Simulation summary

ordered AlP0.25As0.5Sb0.25 in Pmm2, +1% equibiaxial strain in (001) / PBEsol / lattice parameter a: 4.105 Å / lattice constant b: 8.231 Å / lattice parameter c: 5.663 Å / density ρ: 3.562 g/cm3 / mean distance to the closest neighbouring atom: 2.452 Å / shortest P nearest-neighbour distance: 2.376 Å
Sc2InAl3N6 in Amm2, +2% biaxial strain in the (001) plane / PBE+rVV10L / computed lowest direct band-gap energy E_dir: 0.900 eV
TaTlSe4 in P-6m2 / LDA (remark: doubtful: it includes the strain energy of another functional's geometry) / ΔE_f: -0.2 eV atom⁻¹
MoPI in P-6m2, P = 6 GPa / PBE+D3(BJ) / lattice parameter a: 3.272 Å / lattice parameter c: 11.97 Å / density ρ: 7.594 g/cm3 / mean distance to the closest neighbouring atom: 2.586 Å / shortest Mo nearest-neighbour distance: 2.415 Å / longest Mo–X distance (X = first-shell neighbor): 2.758 Å
3C-SiC in F-43m, -3% biaxial strain in the (001) plane, other dimensions held / GW (G0W0@PBE) / computed lowest direct band-gap energy E_dir: 5.652 eV; vs experiment: unstrained SiC (cubic, F-43m): smallest direct gap 6.0 eV (300 K)
InS in Fm-3m / r²SCAN / DOS within ~0.2 eV of E_F: 0.469 states/eV per atom / Fermi velocity averaged over the Fermi surface: 7.920 10⁵ m/s / Voigt–Reuss–Hill shear modulus: 11.10 GPa / Young's modulus E in the Hill approximation: 31.53 GPa / elastic modulus C11: 72.94 GPa / elastic modulus C12: 62.77 GPa
ReVS4, two-dimensional structure / r²SCAN / directionally averaged hole effective mass (harmonic mean): 2.758 m_0
FeSrO2 in P4/mmm, +0.8% equibiaxial strain in (001) / PBE / net spin moment: 0.8 μB per atom
ordered Sr0.5Ca0.5CuO2 in I4/mmm, -0.5% equibiaxial strain in (001) / PBE / lattice parameter a: 5.511 Å / lattice parameter c: 6.710 Å / density ρ: 5.194 g/cm3 / mean distance to the closest neighbouring atom: 2.104 Å / shortest O nearest-neighbour distance: 1.949 Å / longest O–X distance (X = first-shell neighbor): 1.949 Å
IrO2 in P42/mnm / r2SCAN+D3(BJ)-ATM / volume: 11 Å³ per atom; vs experiment: volume 10.68 Å³/atom (diffraction)
CaNaBr3 in Pm-3m / PBEsol / computed E_g: 3.1 eV
InGaAl2S6 in Cm / PBEsol (remark: doubtful) / directionally averaged hole effective mass (harmonic mean): 1.002 m_0
ordered CdS0.5Se0.5 in R3m, -2% equibiaxial strain in (0001) / PBEsol / volume: 26 Å³ per atom
Zn4HgTe5 in Imm2 / PBE+D3 / ΔE_f: -0.3 eV atom⁻¹
Ga2InAg in C2/m / PBE / density ρ: 7.315 g/cm3 / mean distance to the closest neighbouring atom: 2.962 Å / lattice parameter a: 11.07 Å / lattice constant b: 2.998 Å / lattice parameter c: 5.114 Å / angle between the a and c axes of the conventional cell: 104.5 °
Bi2Te3, two-dimensional structure / SevenNet-l3i5 (machine-learned potential) / average two-dimensional elastic modulus E_2D: 33.35 N/m